First-principles data

At the hybrid DFT (HSE06) level, SrAg2PbCl6 in R-3 (+0.75% uniaxial strain along [1-100]) shows a theoretical smallest direct gap of 4.875 eV, an E(ε) − E(0) of 0.086 meV atom⁻¹ and a tension-positive uniaxial stress of 0.116 GPa. At the vdW-DF-C09 level, NiCu2Zn in P4/mmm shows an average volume per atom of 11.4 Å³ per atom. In the lab, it shows a volume of 12.01 Å³/atom (diffraction). According to MACE-MPA-0 (machine-learned potential), NbRuRhCu in Pmmm has a Voigt–Reuss–Hill shear modulus of 100.9 GPa, a VRH-averaged elastic modulus E of 267.7 GPa, a Hill-averaged Poisson ratio of 0.326, a polycrystalline P-wave velocity of 6.117 km/s, a v_t (polycrystal) of 3.107 km/s and a Debye temperature from elastic constants of 427.0 K. According to DFT (r2SCAN), Li3Lu2ScPt3Si3 in Imm2 has a formation energy from the elements of -0.93 eV/atom. At the DFT (r2SCAN) level, TcPd2PtO6 in Cmmm (remark: without LO-TO splitting) shows an ω_max(Γ) of 656 cm^-1. At the PET-MAD-S 1.6 (machine-learned potential) level, BaLa2Au in P4mm shows a formation energy from the elements of -0.38 eV/atom. According to PET-MAD-S 1.6 (machine-learned potential), RbLi2InBr4Cl2 in P-1 has a bulk elastic modulus of 16 GPa. According to DFT (PBEsol), SrCu3Si2 in P6/mmm has a product of resistivity and electron mean free path in the ab plane of 12.53 10⁻¹⁶ Ω m², a ρ_0λ along c of 9.469 10⁻¹⁶ Ω m², a Hill-averaged Poisson ratio of 0.277, a polycrystalline P-wave velocity of 5.314 km/s, a v_t (polycrystal) of 2.953 km/s and a Debye temperature from elastic constants of 391.1 K.